First-principles data

With MACE-MPA-0 (machine-learned potential), we obtain for rock-salt calcium selenide (#225) ([001]–[110] shear strain: +1.12%) an energy relative to the unstrained cell of 0.295 meV/atom and a shear stress of 0.316 GPa.
Calculations on cuprite (cuprous oxide) ([001]–[110] shear strain: +6.75%) with HSE06 yield a computed band gap of 1.88 eV. Experimentally, unstrained Cu2O (Pn-3m) has a band gap of 2.17 eV (300 K, direct).
Calculations on W<sub>2</sub>B (ditungsten boride) (#140) with PBE yield a density of states within about 0.2 eV of the Fermi level of 0.581 states/eV per atom.
Calculations on ZnO (P63/mmc) with HSE06@PBE yield a computed band gap of 2.37 eV. Experimentally, ZnO (P63mc) has a band gap of 3.3 eV (298 K).
With PBE+D3(BJ), we obtain for HfZr<sub>2</sub>Se<sub>6</sub> (#12) (+2.4% [100] uniaxial strain) an energy relative to the unstrained cell of 4.490 meV/atom and a uniaxial stress, positive in tension of 2.484 GPa.
With PBE, we obtain for Ruddlesden–Popper Li<sub>2</sub>SrNb<sub>2</sub>O<sub>7</sub> (#63) (-1.5% (001) biaxial strain) a volume of 11.8 Å³/atom. As measured, unstrained Li2SrNb2O7 (Cmcm) has a volume of 11.74 Å³/atom (diffraction).
With PET-OMat-S+D3(BJ) (machine-learned potential), we obtain for Zr2S3Se (P3m1) a shear modulus (Hill average) of 27.45 GPa, a Young's modulus (Hill average) of 67.09 GPa, an elastic constant C11 of 125.4 GPa, an elastic constant C12 of 29.30 GPa, an elastic constant C13 of 10.70 GPa and an elastic constant C33 of 50.65 GPa.
Calculations on Ba<sub>2</sub>LaCu<sub>2</sub>BiO<sub>7</sub> (#25) with WC (remark: doubtful: it includes the strain energy of another functional's geometry) yield a formation energy of -1.94 eV/atom.
With r²SCAN+rVV10, we obtain for hexagonal tungsten disilicide (#180) a computed smallest direct gap of 0.847 eV.
Calculations on PbCaZr<sub>2</sub>O<sub>6</sub> (#65) with WC yield an electron effective mass of 0.65 m_e.
Calculations on SrAl2HfO6 (P4/mmm) with PBE yield an electron effective mass of 0.58 m_e.
Calculations on BiTiO<sub>3</sub> (#221) with PBEsol yield a density of states within about 0.2 eV of the Fermi level of 0.450 states/eV per atom.
Calculations on BaZnSe2 (P3m1) (at 2 GPa) with PET-MAD-S 1.6 (machine-learned potential) yield a volume of 31.5 Å³/atom.
Calculations on HT-lithium cobalt oxide with PBE+U yield a volume of 8.3 Å³/atom. In experiments on it, the volume is 8.04 Å³/atom (298 K, diffraction).
Calculations on CdZnS2 (P-4m2) (-3% biaxial strain in the (001) plane) with mBJ yield a computed smallest direct gap of 2.856 eV.
Calculations on NiAs-type PtSb (P63/mmc) (+1% biaxial strain in the (11-20) plane) with PBE (remark: without LO-TO splitting) yield a highest zone-center phonon of 166 cm-1.
Calculations on Bi<sub>2</sub>RuFeO<sub>6</sub> (#146) (+3% (0001) biaxial strain) with AM05 yield a magnetic moment of 0.38 μB/atom.
Calculations on Mg<sub>2</sub>LaNi<sub>9</sub> (#166) with r²SCAN+rVV10 yield a density of states within about 0.4 eV of the Fermi level of 0.846 states/eV per atom and a largest spin moment on one atom of 0.408 μB.
Calculations on LaBO<sub>3</sub> (lanthanum borate) (#62) (at p = 1.5 GPa) with PBEsol yield a lattice constant a of 5.754 Å, a lattice constant b of 5.070 Å, a lattice constant c of 8.194 Å, a density of 5.494 g/cm³, a mean distance to the nearest neighbour of 1.583 Å and a shortest distance from B to its first shell of neighbours of 1.372 Å. As measured, LaBO3 (Pnma) has a = 5.874, b = 5.109, c = 8.258 Å (296 K, diffraction, on the paper's own axes). As measured, LaBO3 (high-temperature monoclinic, P21/m) at ambient pressure has a density of 5.06 g/cm³ (directly measured density).
With PBEsol, we obtain for SrZn<sub>2</sub>Ge<sub>2</sub> (#139) (+2% [100] uniaxial strain) a computed band gap of 0.00 eV. In the lab, unstrained SrZn2Ge2 (I4/mmm) shows a band gap of 0 eV (metallic, no gap).
With PBEsol, we obtain for a sheet of GeGa<sub>2</sub>Te<sub>4</sub> (remark: doubtful) a density of states within about 0.2 eV of the Fermi level of 0.216 states/eV per atom.
Calculations on CrPtTe<sub>4</sub> (#164) with PBE yield a density of states within about 0.2 eV of the Fermi level of 0.301 states/eV per atom, a spin polarisation near the Fermi level of 17.78 % and a largest spin moment on one atom of 2.719 μB.
With PET-MAD-S 1.6 (machine-learned potential), we obtain for InGaAlAs<sub>3</sub> (#156) a bulk modulus of 62 GPa.
With PBE, we obtain for NaAuH<sub>2</sub>O<sub>2</sub> (#6) a density of states within about 0.2 eV of the Fermi level of 0.108 states/eV per atom.